crystal  space group  case  theory  remark  result  experimental value
NiO2  P2/m  -  Meep, on r2SCAN with the gap of HSE06  -  wire-grid PER at 365 nm 45.7 dB; transmission of the wire grid at 365 nm 59 %  -
Na3Au2  R-3c  -  r²SCAN  -  volume 23.1 Å³/atom  -
Al2Ga2Au3CuTe8  P2, no. 3  -  r²SCAN  -  volume 29.3 Å³/atom  -
AlCuLa2O6  R-3, no. 148  -  r2SCAN+U  -  enthalpy of formation -2.94 eV per atom  -
ordered Hg0.5Cd0.5As2  F222, no. 22  -  HSE06  -  theoretical lowest direct bandgap 1.03 eV  -
ordered CaSn0.5Si0.5O2Br  P-1, no. 2  -  HSE06  -  theoretical energy band gap 4.78 eV  -
anduoite (RuAs2)  -  temperature: 300, bands: hse06, carriers: electrons, doping: 19  r2SCAN's bands fitted to HSE06's (with spin-orbit coupling)  -  E_CBM − E_VBM of the bands used (HSE06+SOC) 0.97 eV  -
BaCd2Sb2  P63/mmc  -  r²SCAN  without scattering by electrons; metallic, and in good metals electrons carry most of the heat; the lattice part leaves out scattering by electrons, so may be too high  BTE-calculated LTC along the a axis at room temperature using r2SCAN 2.25 W m-1 K-1; κL along b at room temperature (r2SCAN, phonon BTE) 2.25 W m-1 K-1; r2SCAN BTE lattice thermal conductivity along c at room temperature 1.62 W m-1 K-1; r2SCAN-BTE orientationally averaged lattice thermal conductivity at room temperature in the isotopically pure limit 2.05 W m-1 K-1; highest principal lattice thermal conductivity (LTC) at room temperature from an r2SCAN phonon BTE calculation 2.25 W m-1 K-1  -
SiS2  I-4, no. 82  -  HSE06  -  theoretical energy band gap 3.84 eV  -
GeSbTe3  C2/m, no. 12  -  HSE06+D3  -  volume 30.9 Å³/atom  -
Ga4SnSb3  I-42m  -  r²SCAN  -  volume 28.9 Å³/atom  -
Cu3Mg2TaO6  C2/m  -  r2SCAN+U  -  bulk modulus B 132 GPa  -
Pd2SeI2  P41212, no. 92  -  r²SCAN  -  bulk modulus B 28 GPa  -
Rb2Si2O5  P-43m, no. 215  -  HSE06  -  theoretical energy band gap 6.16 eV  -
ordered CuGa0.5Al0.5O2  P-3m1, no. 164  -  r2SCAN+U  -  shear modulus of elasticity 72 GPa; Young's modulus E 189 GPa  -
Ga4Ge3O12  C2/m, no. 12  -  HSE06  -  theoretical lowest direct bandgap 3.94 eV; bandgap calculated with spin–orbit coupling (SOC) 3.94 eV  -
ordered Ta1.25Nb0.75O3  R-3, no. 148  temperature: 300, grain: 50  r²SCAN  -  highest principal lattice thermal conductivity (LTC) at room temperature from an r2SCAN phonon BTE calculation 11.13 W m-1 K-1; r2SCAN-BTE orientationally averaged lattice thermal conductivity at room temperature in the isotopically pure limit 11.05 W m-1 K-1; 4ph scattering rate Γ_4ph normalised by the total rate for heat-carrying modes at room temperature (BTE with r2SCAN force constants) 1.9 %; κ-weighted median phonon MFP (r2SCAN, BTE, 300 K) 167.4 nm; BTE-calculated LTC along the a axis at room temperature using r2SCAN 11.13 W m-1 K-1; κL along b at room temperature (r2SCAN, phonon BTE) 11.13 W m-1 K-1  -
211 MAX phase AlV2C  -  -  r²SCAN  -  enthalpy of formation -0.59 eV per atom  formation enthalpy = -188 kJ/mol (give or take 0.037, at 298 K, from a reaction's equilibrium temperature)
PtGeS  Pca21, no. 29  carriers: electrons  HSE06 with spin-orbit coupling where it matters, at 300 K  -  conduction-band DOS effective mass from HSE06 0.45 mₑ  -
Al2Ba3Si3  P-62m, no. 189  -  r²SCAN  -  Vzz(Al) 3.59 10²¹ V/m²; asymmetry parameter of the electric field gradient at the aluminum site 0.00; ²⁷Al quadrupolar coupling constant 12.74 MHz  -
ordered MgSe0.5S0.5  R-3m, no. 166  temperature: 300, mass of: Se, mass: 48.0  Boltzmann equation in r2SCAN, with Se's mass set to 48  -  κl,avg (300 K, BTE, r2SCAN, mass of one element modified) 7.18 W m-1 K-1; largest principal value of the r2SCAN BTE lattice thermal conductivity tensor at room temperature with the mass of one element artificially altered 7.76 W m-1 K-1; lowest directional κL at room temperature (r2SCAN, phonon BTE, mass of one element altered) 6.89 W m-1 K-1; ratio of κph along the most conductive direction to that along the least conductive at room temperature with one element assigned a different mass (Boltzmann transport, r²SCAN meta-GGA) 1.13; isotopically pure average lattice thermal conductivity at room temperature (r2SCAN, BTE, one element's mass changed) 7.42 W m-1 K-1; mean relative phonon linewidth at room temperature (BTE, r2SCAN, one element's mass changed) 1.95 %  -
InLiS2  Fd-3m, no. 227  -  r²SCAN  -  bulk modulus B 57 GPa  -
ZrTiIr2Sb2  P-4m2  -  HSE06  -  theoretical lowest direct bandgap 1.86 eV; density 10.64 g/cc; energy above the convex hull of competing phases 14 meV per atom  -
AlSbTe  Pnma  -  HSE06  -  theoretical lowest direct bandgap 1.51 eV  -
Cs3BiTe3  C2/c  (001) surface  r2SCAN+rVV10  -  surface energy 0.17 J m-2  -
K2HfTe2Cl  P-3m1  -  GGA-PBEsol  -  shear modulus of elasticity 18 GPa; Young's modulus E 46 GPa  -
PuB2  P6/mmm  -  r²SCAN  -  theoretical energy band gap 0.00 eV  -
VScB3  Cmcm, no. 63  -  r²SCAN  -  density 4.11 g/cc; energy above the convex hull of competing phases 366 meV per atom; cohesive energy (E_coh) 6.00 eV per atom; DOS at EF 0.29 per eV per atom  -
IrY3O6  R-3, no. 148  -  HSE06, with r2SCAN's spin-orbit correction  -  theoretical photodiode Eg 3.65 eV  -
SiC7  P-43m, no. 215  -  r²SCAN  -  bulk modulus B 348 GPa  -
HgSi32C32  P-3m1, no. 164  -  HSE06  -  theoretical energy band gap 0.33 eV  -
TcSrO3  P63/mmc, no. 194  -  Meep, on r2SCAN with the gap of HSE06  -  wire-grid PER at 365 nm 22.3 dB; transmission of the wire grid at 365 nm 69 %  -